DFT results

FeAuO2 in C2/m | MACE-MPA-0 (machine-learned potential) (remark: doubtful) | Θ_D (elastic) 337.9 K
Sc2Si2O7 in C2/m, on the lattice of Er2Si2O7 | GGA-PBEsol | Θ_D (elastic) 584.7 K
TaP in P-6m2 | GGA-PBEsol | Θ_D (elastic) 454.1 K
Al3Ga3Sb4As2 in Pmm2 | PET-OMat-S (machine-learned potential) | Θ_D (elastic) 284.5 K
SiSn in Imm2 | GGA-PBEsol | Θ_D (elastic) 305.6 K
2H-GaAs | DFT-LDA | Θ_D (elastic) 339.6 K; vs measured: GaAs (zinc blende, F-43m): Debye temperature = 360 K (calorimetric)
Al3As2Sb in P3m1 | r²SCAN | Θ_D (elastic) 360.8 K
HfGeN2 in P4/mmm | GGA-PBEsol | Θ_D (elastic) 429.5 K
NbHfC2 in P4/mmm | r²SCAN | Θ_D (elastic) 640.9 K
B2 TiCo in Pm-3m | r2SCAN+rVV10 | Θ_D (elastic) 516.5 K; vs measured: Debye temperature = 400 K (from elastic constants, quoted from Siethoff)
Sn5Ge4Si in Cm | PET-OMat-S (machine-learned potential) | Θ_D (elastic) 252.3 K
β-Co | r²SCAN | Θ_D (elastic) 525.1 K; vs measured: Debye temperature = 410 K (cubic)
Cr in Im-3m | LAK | Θ_D (elastic) 620.3 K; vs measured: Debye temperature = 630 K (calorimetric, low-temperature limit)
PbGeSTe in R3m | GGA-PBEsol | Θ_D (elastic) 211.4 K
ZnBaC2O6 in R-3m | GGA-PBEsol | Θ_D (elastic) 363.8 K
In3BiO6 in R3 | DFT-LDA | Θ_D (elastic) 365.3 K
HfGeO4 in C2/m | GGA-PBEsol | Θ_D (elastic) 318.3 K
AlMg in P-6m2 | GGA-PBE | Θ_D (elastic) 388.9 K
Zn4SeTe3 in P3m1 | GGA-PBEsol | Θ_D (elastic) 231.0 K
PtVTi2 in Fm-3m | r²SCAN | Θ_D (elastic) 371.8 K
fcc Re | GGA-PBE | Θ_D (elastic) 405.0 K; vs measured: Re (P63/mmc): Debye temperature = 416 K (compiled low-temperature limit)
HgCuAgI4 in P222 | GGA-PBE | Θ_D (elastic) 110.4 K
In6P2AsSb3 in Pmm2 | PET-OMAD-S (machine-learned potential) | Θ_D (elastic) 214.3 K
PbGeSi4N8 in I-4 | GFN1-xTB (tight binding) | Θ_D (elastic) 570.9 K